When bulk ScLaO3 (Pnma) is measured, the band gap is 6.0 eV (onset of optical conductivity).
Task: estimate the PBEsol result for the (001) orthorhombic ScLaO₃ surface (Pnma) (t_film = 5.6 Å).
Answer: computed direct band gap 3.512 eV

Task: estimate the PBE+D3(BJ) result for BeCdSeTe (P3m1).
Answer: computed direct band gap 1.384 eV

Task: estimate the LAK result for the (11-20) Ge₃Si surface (P3m1) (11.9 Å slab, dangling bonds saturated with H).
Answer: computed direct band gap 1.710 eV

Task: estimate the PBE0@PBE result for pyrite-type CdSe₂.
Answer: computed direct band gap 2.297 eV